Simulation summary

Q: What does PBE give for ordered In1.5Al0.5O3 (space group No. 146) (+4.5% shear strain between [11-20] and [0001])?
A: The E(ε) − E(0) is 4.988 meV/atom and the shearing stress (τ) is 2.961 GPa.

In experiments on LaCu2 (P6/mmm), the volume is 20.81 Å³/atom (diffraction).
Task: estimate the PBEsol result for LaCu2 (space group No. 191).
Answer: average volume per atom 19 Å3/atom

Q: What does r2SCAN give for MgCdSn2O6 (space group No. 146) (+4.5% uniaxial strain along [0001])?
A: The cell parameter a is 5.348 Å, the lattice parameter c is 15.08 Å, the ρ_calc is 6.270 g/cm^3, the mean nearest-neighbour distance is 2.076 Å, the min. O–1NN distance is 2.046 Å and the largest O–ligand distance in the first coordination shell is 2.259 Å.

In the lab, NiAl (Pm-3m) shows a volume of 11.96 Å³/atom (diffraction).
Task: estimate the SevenNet-0 (machine-learned potential) result for B2 NiAl (space group No. 221).
Answer: average volume per atom 12 Å3/atom

Task: estimate the WC result for TaNbP2 (space group Imm2) (+3% biaxial strain in the (100) plane, other dimensions held).
Answer: E(ε) − E(0) 37.71 meV/atom and direction-averaged in-plane stress σip (positive for tension) 12.10 GPa

Q: What does HSEsol give for AgScO2 (space group R-3m) (on the lattice of AgInO2)?
A: The calculated lowest direct band-gap energy E_dir is 4.264 eV.

Experiment gives HfCo2 (Fd-3m) a volume of 13.68 Å³/atom (diffraction).
Q: What does PBEsol give for HfCo2 (space group No. 227)?
A: The average volume per atom is 13 Å3/atom.

Q: What does PBE give for ordered RuGe0.75Sn0.25 (space group No. 146)?
A: The heat of formation is -0.2 eV/atom.